Within revTPSS, Ge2BiSb3Te8 (Pm) (remark: doubtful: it includes the strain energy of another functional's geometry) is found to have a ΔHf of -0.01 eV/atom.

Within r²SCAN, NiH (Fm3̄m) is found to have a V/N of 6.2 Å3/atom.

Within PBEsol, moissanite-6H (SiC) is found to have a V/N of 10.3 Å3/atom. In the lab, it shows a volume of 10.36 Å³/atom (6-layer polytype, diffraction).

Within PW91, zincblende HfN (biaxially strained by -1.2% in the (001) plane) is found to have a theoretical E_gap of 0.00 eV. Measurements on unstrained HfN (Fm-3m) find a band gap of 0 eV (a metal, no gap).

Within PBE, ZrMoN₂ (P3̄m1) (biaxially strained by +1% in the (112̄0) plane) is found to have a density of states within about 0.2 eV of the Fermi energy of 0.329 states/eV per atom, an energy difference ΔE with respect to the unstrained lattice of 3.842 meV atom⁻¹ and an average in-plane stress (tensile positive) of 5.910 GPa.

Within r²SCAN, ScPb₂BiS₆ (Fm3̄m) is found to have a density of states within about 0.2 eV of the Fermi energy of 0.562 states/eV per atom.

GeSi₃ (C2/m) (at a pressure of 4 GPa) was studied in r²SCAN, where its first-shell Ge bond distance (max.) equals 2.407 Å and its volumetric strain equals -3.940 %.

MnCo₂Ge (Fm3̄m) was studied in PW91, where its total magnetic moment per atom equals 1.25 μB/atom. Experiment gives it a saturation moment per atom of 1.245 μB (5 K, SQUID magnetometry).

CoGe3Ni2Si3 (I-4m2) was studied in r²SCAN, where its density of states within about 0.2 eV of the Fermi energy equals 0.195 states/eV per atom.

Within MACE-MPA-0 (machine-learned potential), HgZnSSe (P3m1) (biaxially strained by -1.2% in the (101̄0) plane) is found to have an energy difference ΔE with respect to the unstrained lattice of 1.948 meV atom⁻¹ and an average in-plane stress (tensile positive) of -1.021 GPa.

FePt₂Ni (Cmmm) (biaxially strained by +2% in the (001) plane) was studied in EAM (force field), where its energy difference ΔE with respect to the unstrained lattice equals 8.370 meV atom⁻¹ and its average in-plane stress (tensile positive) equals 5.327 GPa.

A two-dimensional structure of HfS₂ (uniaxial strain of +2% parallel to the shortest primitive vector) was studied in PBE, where its E_vac − E_CBM equals 5.05 eV.

Within PBEsol, β-tridymite SiO2 (P63/mmc) (remark: doubtful) is found to have a directional harmonic mean hole mass ⟨1/mh*⟩⁻¹ of 1.462 mₑ.

Within r²SCAN, BaCd₂P₂ (P3̄m1) is found to have a c33 of 101.0 GPa, a c44 of 31.72 GPa, a Poisson's ratio (Voigt–Reuss–Hill average) of 0.245, an isotropic aggregate VP of 4.348 km/s, a transverse wave speed cT in a polycrystalline solid of 2.528 km/s and a θD from elastic constants of 282.6 K.

YTaO₄ (P4̄m2) was studied in GW (G0W0@PBE), where its theoretical E_gap equals 3.65 eV. Measurements on YTaO4 (P2/c) find an optical gap of 5.1 eV (at an unstated temperature, from absorption and luminescence, on a powder).

Within PBEsol, a two-dimensional structure of Sb₂Se₂Te (biaxial strain ε∥ = +2.25%) is found to have a directional harmonic mean hole mass ⟨1/mh*⟩⁻¹ of 0.510 mₑ, an energy difference ΔE with respect to the unstrained lattice of 7.555 meV atom⁻¹ and an average in-plane stress (tensile positive) of 1.853 N/m.

Within HSE06@PBE, KGaGeO₄ (P6₃) is found to have a theoretical direct band gap of 5.146 eV.

Within PBEsol, RuNi2Si6 (P-3m1) (+2.4% biaxial strain in the (0001) plane) is found to have a unit cell dimension a of 3.945 Å, a cell length c of 9.374 Å, a ρ_calc of 5.086 g/cm³, an average nearest-neighbor distance ⟨dNN⟩ of 2.359 Å, a distance from silicon to the closest atom in its first coordination shell of 2.317 Å and a first-shell Si bond distance (max.) of 2.818 Å.

Ge5Si6 (C2/c) (at 6 GPa) was studied in PBEsol, where its unit cell dimension a equals 8.767 Å, its b lattice parameter equals 7.333 Å, its cell length c equals 11.32 Å, its ρ_calc equals 4.867 g/cm³, its average nearest-neighbor distance ⟨dNN⟩ equals 2.445 Å and its d_avg (Ge site to first-shell neighbours) equals 2.723 Å.

PdPtSi₂ (Pmc2₁) (in the unit cell of PdNiSi₂) was studied in SCAN, where its theoretical E_gap equals 0.00 eV.

GeAs₂CS₅ (P3m1) was studied in rev-vdW-DF2, where its ρ_calc equals 3.992 g/cm³, its average nearest-neighbor distance ⟨dNN⟩ equals 2.395 Å, its unit cell dimension a equals 3.422 Å, its cell length c equals 16.20 Å and its d_avg (S site to first-shell neighbours) equals 2.594 Å.

Within PBEsol, TiIrCo₂Si₄ (Pm) (at a pressure of 4 GPa) is found to have a first-shell Ti bond distance (max.) of 2.775 Å and a volumetric strain of -1.957 %.

Within PBE, HfMn₆Ge₄Si₂ (P6/mmm) is found to have a total magnetic moment per atom of 0.00 μB/atom.

Within LDA, Sr₂NbTiO₆ (P4/mmm) (biaxially strained by +4.5% in the (100) plane) is found to have a cell length c of 8.204 Å, a ρ_calc of 5.266 g/cm³, an average nearest-neighbor distance ⟨dNN⟩ of 2.133 Å, a distance from oxygen to the closest atom in its first coordination shell of 1.927 Å, a first-shell O bond distance (max.) of 2.054 Å and a strain perpendicular to the (100) plane of -1.965 %.

Within LDA, MgSnO₂ (P4/nmm) is found to have a ΔHf of -2.02 eV/atom.

HfMoSe₄ (P4/mmm) was studied in PBE+rVV10L, where its V/N equals 21.8 Å3/atom.

Within GW (G0W0@PBE), rock-salt ZnO (Fm-3m) (+2% uniaxial strain along [110], other dimensions held) is found to have a theoretical direct band gap of 3.121 eV. Experiment gives unstrained ZnO (P63mc) a band gap of 3.37 eV (300 K).

Cs₃Bi₂Br₉ (P3̄m1) (uniaxial strain ∥ [11̄00]: +3%) was studied in PBEsol, where its theoretical direct band gap equals 2.389 eV. Experimentally, Cs3Bi2Br9 (P-3m1) has a band gap of 2.54 eV (undoped).

HfCrNbN₃ (Imm2) (at a pressure of 16 GPa) was studied in PBEsol, where its V/N equals 9.7 Å3/atom.

Within PET-OMat-S (machine-learned potential), FePt9 (P-6m2) is found to have a lowest zone-centre optic mode frequency (negative when imaginary) of 14.66 cm⁻¹.

Within WC, NbTi₃Si₄ (Pmmm) is found to have a density of states within about 0.2 eV of the Fermi energy of 0.580 states/eV per atom.

Within PBE, TaOS (Cmmm) (remark: without LO-TO splitting) is found to have a highest phonon wavenumber at q = 0 (without LO–TO splitting) of 592 cm⁻¹.